Simulation summary

compound, symmetry, system, functional, remark, result, experiment
monoclinic HfO2, P21/c, -, r2SCAN meta-GGA, -, volume 12 Å³/atom, volume 11.53 Å³/atom (diffraction)
Li2S4ScY, P2/m, -, DFT (PBEsol), -, transverse speed of sound in a polycrystal 3.400 km/s; elastic Debye temperature 424.4 K, -
Ce2H4Te, R-3m, -, r2SCAN meta-GGA, -, density of states within about 0.2 eV of the Fermi level 1.803 states/eV per atom; spin polarisation near the Fermi level 100 %; largest spin moment on one atom 0.882 μB, -
Cd3FI2P, Pm, -, MS-PBEl, doubtful, hole mass (harmonic mean over directions) 0.361 m_e, -
Fr2PtH2, I4/mmm, -, PBEsol+SOC, -, calculated band gap 0.8 eV, -
AgF6Pb, P-1, using the AgSnF6 cell parameters, DFT (PBEsol), -, calculated band gap 0.0 eV, -
Cd6S4SeTe, Cm, -, PBEsol+D3(BJ), -, calculated band gap 0.8 eV, -
In3Pd3Pt3ScZr2, Imm2, -, MACE-MPA-0 (machine-learned potential), doubtful: the cell and its end members may not have kept one structure, energy of mixing from ScPtPdIn and ZrPtPdIn in the F-43m structure 0.774 meV/atom, -
Ba2S3Sr, P-3m1, -, DD-RSH-CAM, -, calculated band gap 3.8 eV, -
Ag5Pt, Pmmm, -, EAM (force field), without LO-TO splitting, top optical phonon 185 cm-1, -
HP3-S2Si, -, ε_biax = -1.6% in the (001) plane, MS-PBEl, -, "energy relative to the unstrained cell 1.199 meV/atom; mean in-plane stress, positive in tension -0.452 GPa", -
S6TiVZr, P3m1, -, HSE06+D3(BJ), without LO-TO splitting, top optical phonon 417 cm-1, -